Computed values

[r2SCAN] FeEu₂H₆ (space group Fm3̄m), -0.5% biaxial strain in the (001) plane (remark: without LO-TO splitting): highest zone-center phonon frequency = 1621 cm⁻¹
[MACE-MPA-0 (machine-learned potential)] Al₃ScMg₂O₈ (space group Cm): formation energy = -3.07 eV per atom
[r2SCAN] In₂STe₂ (space group Cc): mean distance to the nearest neighbour = 2.583 Å, lattice constant a = 12.87 Å, lattice constant b = 7.425 Å, lattice constant c = 8.425 Å, β of the conventional cell = 121.2 °, mean distance from In to its nearest neighbour = 2.420 Å
[PET-OMAD-S (machine-learned potential)] niobium arsenide (NbAs) (space group I4₁md): bulk modulus = 155 GPa [observed: bulk modulus = 180 GPa (tetragonal, high-pressure XRD)]
[MGGAC] Pb₂Mg₂SSe₃ (space group P3m1): computed smallest direct gap = 2.001 eV
[PET-MAD-S 1.6+D3(BJ) (machine-learned potential)] Ga6N5P (space group P31m): bulk modulus = 167 GPa
[r2SCAN] MnCuYGe₂ (space group I4̄m2): lattice constant a = 4.053 Å, lattice constant c = 10.62 Å, density = 6.716 g/cm³, mean distance to the nearest neighbour = 2.600 Å, shortest distance from Y to its first shell of neighbours = 3.124 Å, longest distance from Y to its first shell of neighbours = 3.339 Å
[PBEsol] Ga₂Ir₂YMg (space group P3̄m1): formation energy = -0.64 eV per atom
[HISS+SOC] MoTaS₃Se (space group P3m1): density of states within about 0.2 eV of the Fermi level = 0.222 states/eV per atom
[PBEsol] NiPdGe (space group P4/nmm), +0.5% uniaxial strain along [110]: lowest optical phonon at the zone centre (negative if imaginary) = 98.81 cm⁻¹
[LDA] Zr₂Ge (space group I4/mcm): volume = 18.9 Å³ per atom
[PBEsol] Ga₄PAs₂Sb (space group Amm2): elastic Debye temperature = 323.1 K